First-principles data

Q: What does PET-OMAD-S+D3(BJ) (machine-learned potential) give for MgSiO3 (space group C2/m) (+2.4% biaxial strain in the (001) plane)?
A: The volume is 10.2 Å³/atom.
In the lab, unstrained MgSiO3 (Pbca) shows a volume of 10.39 Å³/atom (diffraction).

Q: What does MACE-MPA-0 (machine-learned potential) give for In8 Ni3 Pd1 (space group Pm-3m, No. 221)?
A: The volume is 20.9 Å³/atom.

Task: estimate the HSE result for HfSiO4 (space group I41/amd) (+1% biaxial strain in the (110) plane).
Answer: calculated band gap 7.15 eV
Measurements on unstrained HfSiO4 (amorphous) find a band gap of 6.0 eV.

Task: estimate the r²SCAN result for Ir1 O4 Pd1 (space group Cmmm, No. 65).
Answer: density of states within about 0.2 eV of the Fermi level 0.313 states/eV per atom, spin polarisation near the Fermi level 3.01 % and largest spin moment on one atom 0.500 μB

Task: estimate the GGA-PBEsol result for Ag2 Ge3 La2 Mg2 Si1 (space group C2, No. 5).
Answer: density of states within about 0.4 eV of the Fermi level 0.436 states/eV per atom, shear modulus (Hill average) 35.79 GPa, Young's modulus (Hill average) 93.09 GPa, highest zone-centre vibration of the computed cell 348.2 cm⁻¹, energy of mixing from MgLaAgSi2 and MgLaAgGe2 in the I-4m2 structure 1.175 meV/atom and Poisson's ratio (Hill average) 0.301

Q: What does r²SCAN-L give for Ti1 V1 (space group Pm-3m, No. 221) (remark: not the ground state; doubtful)?
A: The energy of formation is 0.14 eV/atom.

Task: estimate the PET-OMat-S (machine-learned potential) result for D0a NbNi₃ (+0.8% biaxial strain in the (010) plane).
Answer: energy relative to the unstrained cell 1.775 meV/atom and mean in-plane stress, positive in tension 2.927 GPa

Q: What does rMS-RPBEl give for C1 Ga2 Ru2 Y1 (space group P4/mmm, No. 123)?
A: The energy of formation is -0.44 eV/atom.

Task: estimate the r²SCAN+D3(BJ) result for Ba2 Lu4 O9 Sr1 (space group R3, No. 146).
Answer: mean electron mass 0.46 m_e

Task: estimate the HSEsol result for F1 Mn1 Se1 (space group P3m1, No. 156) (+0.75% shear strain between [11-20] and [1-100]).
Answer: net moment 1.33 μB/atom

Task: estimate the HSE result for B3P2Sb (space group P3m1) (+0.5% biaxial strain in the (0001) plane).
Answer: calculated band gap 0.90 eV

Q: What does HSE give for Al2 As1 In1 P2 (space group I-4m2, No. 119) (-1.2% uniaxial strain along [110])?
A: The calculated band gap is 2.08 eV.